{"compound": "BCrFeP", "space_group": "No. 31", "method": "r²SCAN", "magnetic moment [μB per atom]": 0.66}
{"compound": "CdMnTe2", "space_group": "No. 8", "system": "+1.5% axial strain in the [010] direction", "method": "HSE03", "magnetic moment [μB per atom]": 0.00}
{"compound": "FeI2 (iron(II) iodide)", "system": "two-dimensional (2D) nanosheet", "method": "GGA-PBE", "magnetic moment [μB per atom]": 1.33}
{"compound": "MnCoAl2", "space_group": "P4/mmm", "method": "LDA", "magnetic moment [μB per atom]": 0.53}
{"compound": "Cr5Te8", "space_group": "No. 12", "system": "ε_biax = +2% in the (001) plane, all other strains zero", "method": "GGA-PBE", "magnetic moment [μB per atom]": 0.65, "measured": "unstrained CrTe1.6 (alloy, C2/m): saturation moment per atom = 0.9231 μB (saturation magnetization)"}
{"compound": "Ni (nickel)", "space_group": "No. 229", "method": "WC", "magnetic moment [μB per atom]": 0.49, "measured": "Ni (bcc, Im-3m): saturation moment per atom = 0.52 μB (film, grown on GaAs(100), thickness up to 3.5 nm)"}
{"compound": "CuO2 (copper peroxide)", "space_group": "No. 227", "method": "GGA-PBEsol", "magnetic moment [μB per atom]": 0.00}
{"compound": "ScBi2FeO6", "space_group": "R3", "system": "+2% biaxial strain in the (0001) plane, other dimensions held", "method": "GGA-PBE", "magnetic moment [μB per atom]": 0.50}
{"compound": "BiEu2Sb4Sr", "space_group": "No. 140", "method": "PBE+U", "magnetic moment [μB per atom]": 1.79}
{"compound": "NbNiO4", "space_group": "No. 71", "system": "lattice parameters set to FeNbO4 values", "method": "HSE", "magnetic moment [μB per atom]": 0.00}
{"compound": "CdCu2O3", "space_group": "No. 119", "method": "LAK", "magnetic moment [μB per atom]": 0.33}
{"compound": "NiO (nickel oxide)", "space_group": "No. 129", "system": "lattice parameters set to SnO values", "method": "LDA+U", "magnetic moment [μB per atom]": 0.66}